optB88-vdW gives orthorhombic Mo₄Ag (space group Fmmm) ([010] axis strained uniaxially by +3%) a DOS near E_F (about ±0.2 eV) of 0.692 states/eV per atom.
When HgGa2Se4 (I-4) is measured, the band gap is 1.95 eV (300 K, unpolarized, optical absorption). GLLB-SC gives defect chalcopyrite mercury selenogallate a calculated band gap of 1.8 eV.
As measured, unstrained ZnS (zinc blende, F-43m) has a band gap of 3.68 eV (direct, bulk). GW (G₀W₀@PBEsol) predicts that cubic zinc(II) sulfide (ZnS) (space group F4̄3m) (lattice fixed to that of ZnSe) has a calculated E_g (direct) of 2.556 eV.
PBEsol predicts that orthorhombic K₂TaNbO₆ (space group Amm2) (-0.75% (001) biaxial strain) has a mean atomic volume of 13 A^3/atom.
PBE predicts that trigonal In₂CO (space group P3m1) has a mean atomic volume of 17 A^3/atom.
PET-OMat-S (machine-learned potential) gives tetragonal Na₂Li₂SeTe (space group P4mm) a G_H of 16.76 GPa, a modulus of elasticity (Hill average) of 41.38 GPa, an elastic stiffness constant C11 of 55.18 GPa, an elastic stiffness constant C12 of 6.51 GPa, an elastic stiffness constant C13 of 16.13 GPa and an elastic stiffness constant C33 of 46.00 GPa.
PET-MAD-S 1.6 (machine-learned potential) gives trigonal In₂AlAs₂Sb (space group P3m1) a mean atomic volume of 28 A^3/atom.
PBE+D3(BJ) gives Cd2STe (space group P3m1) (P3m1 order with 25% unlike pairs) a mean atomic volume of 29 A^3/atom.
Experimentally, Au (Fm-3m) has a C44 of 42 GPa (fcc, 298 K), a Poisson's ratio of 0.42, a longitudinal speed of sound of 3.24 km/s (approximate), a transverse speed of sound of 1.225 km/s (cubic, 0 K) and a Debye temperature of 165 K (fcc, 0 K, calorimetric). optB88-vdW gives fcc gold an elastic stiffness constant C44 of 39.27 GPa, an isotropic Poisson ratio (VRH) of 0.423, a speed of sound (longitudinal, polycrystalline) of 3.161 km/s, an isotropic aggregate V_S of 1.155 km/s and a Debye temperature from elastic constants of 148.2 K.
PET-MAD-S 1.6+D3(BJ) (machine-learned potential) gives trigonal Cd₃Be₃SSe₅ (space group P3m1) (-4.5% (0001) biaxial strain) a strain energy of 31.75 meV/atom and an average in-plane stress (tensile positive) of -5.578 GPa.
PET-OMAD-S (machine-learned potential) predicts that trigonal InGa₂Bi₃ (space group P3m1) (under 1.5 GPa pressure) has a mean atomic volume of 33 A^3/atom.
PBE gives orthorhombic CsPbClI₂ (space group Pmmm) (under 1 GPa pressure) a m_e* of 0.80 m₀.
Experimentally, FeBr2 (P-3m1) has an ordered moment of 4.2 μB (for Fe, 4.2 K). WC gives tetragonal ferrous bromide (FeBr₂) (space group P4₂/mnm) (remark: not the ground state) a DOS near E_F (about ±0.2 eV) of 1.408 states/eV per atom, a spin polarisation in the vicinity of the Fermi level of -100 % and a highest spin magnetic moment among all atomic sites of 3.338 μB.
PET-MAD-S 1.6 (machine-learned potential) predicts that rhombohedral CdHgSSe (space group R3m) (under 2 GPa pressure) has a mean atomic volume of 27 A^3/atom.
PBE+D3(BJ) gives trigonal TaWSe₄ (space group P3̄m1) ([11̄00] axis strained uniaxially by +1.6%) a DOS near E_F (about ±0.4 eV) of 0.352 states/eV per atom, a strain energy of 2.580 meV/atom and a uniaxial stress (tension positive) of 2.548 GPa.
LAK gives rhombohedral NaTiO₂ (space group R3m) a calculated band gap of 0.0 eV.